First-principles data

| Crystal | Space group | System | Method | Remark | Result | observed |
|---|---|---|---|---|---|---|
| K2IrF6 | P-3m1 | Cs substituting for K, 1 in 6 | HISS | doubtful: the cells may differ in a second way, such as a distortion that only some of them made, so their differences needn't come from the stated change | theoretical largest E_g near the Fermi energy 3.379 eV; theoretical energy separation between the highest filled and lowest empty states 3.379 eV; largest local spin magnetic moment μ_spin 0.639 Bohr magnetons | - |
| Na2UO4 | Pbam | - | HSE03 | - | theoretical largest E_g near the Fermi energy 3.558 eV; theoretical energy separation between the highest filled and lowest empty states 3.558 eV | - |
| rutile-type SiO2 | - | As_Si center, 1 in 8 | r²SCAN+D3(BJ)-ATM | doubtful | theoretical largest E_g near the Fermi energy 2.741 eV | undoped SiO2 (P42/mnm): optical gap 8.75 eV (single crystal, 290 K, optical absorption threshold) |
| AlGa5PAs5 | Cm, no. 8 | v_As[0] center (site 4 of 5), 36-atom cell | PBEsol | - | theoretical largest E_g near the Fermi energy 0.277 eV; theoretical energy separation between the highest filled and lowest empty states 0.000 eV | - |
| SnCoNa2O4 | P2/m, no. 10 | - | HSE06 | - | theoretical largest E_g near the Fermi energy 2.857 eV; theoretical energy separation between the highest filled and lowest empty states 2.857 eV; largest local spin magnetic moment μ_spin 2.695 Bohr magnetons | - |
| Hf5K4O12 | P-3m1, no. 164 | - | AM05 | - | theoretical largest E_g near the Fermi energy 3.385 eV; theoretical energy separation between the highest filled and lowest empty states 3.385 eV | - |
| ordered Zr0.5Ti0.5I2 | - | v_Zr[0] center in a sheet, 36-atom cell | r²SCAN+D3(BJ)-ATM | doubtful: the cells may be in different spin or electronic states, so their differences needn't come from the stated change | theoretical largest E_g near the Fermi energy 0.516 eV | - |
| Zn3MgSTe3 | Amm2, no. 38 | P_S center, 1 in 4 | HSE06 | - | theoretical largest E_g near the Fermi energy 1.558 eV; theoretical energy separation between the highest filled and lowest empty states 0.000 eV | - |
| Ni2Ti2GeSi | R3m, no. 160 | Pt_Ni center (next to 1 Ge, 3 Si and 4 Ti), 1 in 8 | LDA | - | theoretical largest E_g near the Fermi energy 0.546 eV; theoretical energy separation between the highest filled and lowest empty states 0.546 eV | - |
| double perovskite InSr2SbO6 | - | S_O center (site 3 of 3), 1 in 24 | HSE06 | - | theoretical largest E_g near the Fermi energy 2.982 eV; theoretical energy separation between the highest filled and lowest empty states 2.982 eV | InSr2SbO6 (P21/c): optical gap 4.0 eV (roughly, leaving aside a weak absorption at lower energies, at room temperature, by diffuse reflectance, on a powder) |
| perovskite ScYO3 | - | Nb_Y center, 25% Nb | r²SCANh | - | theoretical largest E_g near the Fermi energy 3.168 eV; theoretical energy separation between the highest filled and lowest empty states 1.857 eV; net μ_spin per cell 2 Bohr magnetons; largest local spin magnetic moment μ_spin 1.174 Bohr magnetons | ScYO3 (amorphous): band gap 6.0 eV (film) |
| Al2In5PAs6 | Imm2, no. 44 | H_i[0] center, 28-atom cell | HSE06 | - | theoretical largest E_g near the Fermi energy 0.862 eV; theoretical energy separation between the highest filled and lowest empty states 0.000 eV | - |